Simulation summary

Li8O10P2 (C2/m) by r²SCAN => mean atomic volume 10 A^3/atom
Nd2NiIrC4 (Pmm2) by r²SCAN => D_calc 8.78 g/cm3, formation energy with respect to competing phases 16 meV per atom, density of states at the Fermi level 0.24 per eV per atom
H2NaO4V (Fdd2) by r²SCAN => ε∞ (r2SCAN) 2.76
BeCa2H6 (Fm-3m) by HSE06 => calculated Eg 2.1 eV
KVO3·H2O (P21) by r²SCAN => net spin moment 0.0 μB per atom
Pb3Pt2 (P63/mmc) by r²SCAN => formation energy per atom -0.3 eV/atom
double perovskite Ba2YSbO6 (Fm-3m) by PET-OMat, on slabs that it relaxed and DFT didn't => mean surface energy γ of the equilibrium morphology, with slab geometries optimised by an ML potential alone 1.03 J m⁻², surface area contribution of the main facet family to the equilibrium morphology (slabs optimised with an ML potential alone) 50 %, equilibrium morphology flatness (slabs optimized with a machine-learning force field alone) 1, Wulff shape elongation (slabs relaxed with an MLIP only) 1, sphericity of the equilibrium crystal shape (MLIP-only slab relaxation) 0.92
Si: the Si(001) surface with 1 Si and 4 H added, structure 49338b by our DFT code (PBEsol) => energy referenced to the starting point 0.48 eV
lead metastannate (PbSnO3) (Imma) by r²SCAN => net spin moment 0.0 μB per atom
pyrochroite manganese(II) hydroxide by r2SCAN+rVV10 => largest atomic magnetic moment 4.25 μB, magnetic polarization J 0.00 T, energetic preference for ferromagnetism over the lowest-lying alternative ordering -8 meV per magnetic atom; vs experiment: ordered moment 4.9 μB (trigonal, for Mn, 4.2 K)
NaLaS2 (P2/m) by PBEsol, harmonic => PBEsol frequency of the lowest zone-center optical mode (imaginary given as negative) 57 cm⁻¹, PBEsol wavenumber of the highest mode at q = 0 with no LO-TO correction 313 cm⁻¹, min ωph(q) over cell-doubling q (PBEsol, < 0 if imaginary) 37 cm⁻¹, most negative imaginary-mode wavenumber calculated with the PBEsol functional (0 if none) 0 cm⁻¹, maximum phonon frequency (PBEsol) 344 cm⁻¹, PBEsol mean phonon frequency ⟨ω⟩ 161 cm⁻¹
Ge: germanium with 2 C added and 3 Ge removed, structure 9fa0d1 by r²SCAN => energy referenced to the starting point -0.03 eV
tetragonal BiOCl (P4/nmm) by HSE06 => calculated Eg 3.6 eV; vs experiment: band gap 3.44 eV
Cu deposited at 310 K and 0.001 ML/s on Pd(100) under −2% strain by VASP (PBE) => energy barrier for descending a step 0.490 eV, log₁₀ of the island number density in cm⁻² 12.56, fraction of the seed layer still exposed at 1 ML 0.878 %, share of atoms swapped into the seed layer 0.0 %
Ge(110) covered with 3 atomic planes of BeTe and topped with Ag by PBEsol line-up and work functions (HSE06 valence edge cancels) => pinning parameter S 0.20
BaCd2P2 (P-3m1) by HSE06 => calculated minimum vertical gap between the valence and conduction bands 1.54 eV; vs experiment: band gap 1.46 eV (powder, photoluminescence)
LaThPbSb (Pmm2) by PBEsol => formation energy per atom -0.8 eV/atom
palladium (111) held at 200 °C by RPBE => mean d-band energy -1.72 eV, min. ΔEex with the 2nd layer 0.00 eV
BiF7Zr (P21) by r²SCAN => formation energy per atom -3.4 eV/atom
BrNbS (I-4m2) by HSE06 => calculated Eg 0.7 eV
NbSe2Br2 (P-1) by HSE06+D3 => calculated Eg 1.8 eV
As5Cs2Rh3Ru3 (Imm2), (001) facet by r2SCAN+rVV10 => surface energy 0.5 J m⁻²
CaAlSiH (P3m1) by r²SCAN => mean atomic volume 17 A^3/atom
La3In (Fm-3m) by PBE => D_calc 6.71 g/cm3, formation energy with respect to competing phases 146 meV per atom, cohesive energy 3.91 eV/atom, density of states at the Fermi level 1.80 per eV per atom